Task: estimate the DFT (PBEsol) result for a (001)-oriented PdNi2 surface (C2/c) (thickness t = 4.2 Å).
Answer: density of states within about 0.2 eV of the Fermi level 1.899 states/eV per atom, spin polarisation near the Fermi level -77.38 % and largest spin moment on one atom 0.795 μB

Q: What does r2SCAN meta-GGA give for ScInO3 (Pna21)?
A: The energy of mixing from In2O3 and Sc2O3 in the Pbcn structure is 15.19 meV/atom.

Q: What does r2SCAN+rVV10 give for L12 Fe3Pt (Pm-3m)?
A: The density of states within about 0.4 eV of the Fermi level is 0.858 states/eV per atom, the spin polarisation near the Fermi level is -69.09 % and the largest spin moment on one atom is 2.967 μB.
In experiments on it, the ordered moment is 2.7 μB (for Fe).

Q: What does SCAN give for a neutral vacancy on the Mg sublattice (10-fold site) in Mg4AlSb (R-3m) (24-site supercell) (remark: doubtful)?
A: The density of states within about 0.4 eV of the Fermi level is 0.228 states/eV per atom.

Q: What does DFT (PBEsol) give for a two-dimensional structure of SnBiSbTe4?
A: The ionization energy is 5.0 eV.

Q: What does HSE06@PBE give for the (100) surface of HfO2 (P42/nmc) (10.7 Å film)?
A: The computed smallest direct gap is 5.471 eV.
Experiment gives bulk HfO2 (monoclinic, P21/c) a smallest direct gap of 5.61 eV (powder, 300 K, diffuse reflectance).

Task: estimate the DFT (PBE) result for Ti2CN (R-3m).
Answer: density of states within about 0.4 eV of the Fermi level 0.322 states/eV per atom

Q: What does PBE+D3(BJ) give for rhombohedral Sb2Se3?
A: The volume is 26 Å³/atom.
In experiments on Sb2Se3 (Pnma), the volume is 27.09 Å³/atom (diffraction).

Task: estimate the DFT (PBEsol) result for a neutral P-on-In antisite defect (site 1 of 4) in In4GaP3As2 (Cm) (30-site supercell).
Answer: mean outward shift of the defect site's first shell of neighbours -0.112 Å and largest shift of a host atom 0.148 Å

Q: What does PBE+U give for spinel Co3O4 (remark: doubtful: the moment doesn't fit the electron count, so bands are partly filled on this k-mesh)?
A: The largest spin moment on one atom is 2.909 μB.
Experiment gives Co3O4 (Fd-3m) an ordered moment of 3.26 μB (spinel, for Co, 4.2 K, Co2+ on tetrahedral A sites).

Q: What does HSE03 give for a neutral N vacancy (site 1 of 2) in beta-Ge3N4 (P63/m) (28-atom cell) (remark: doubtful)?
A: The net spin moment of the cell is 0.006 μB and the largest spin moment on one atom is 0.001 μB.

Task: estimate the RPBE result for HfNbN2 (P4/mmm) (remark: doubtful: the cell and its end members may not have kept one structure).
Answer: energy of mixing from HfN and NbN in the Fm-3m structure -7.941 meV/atom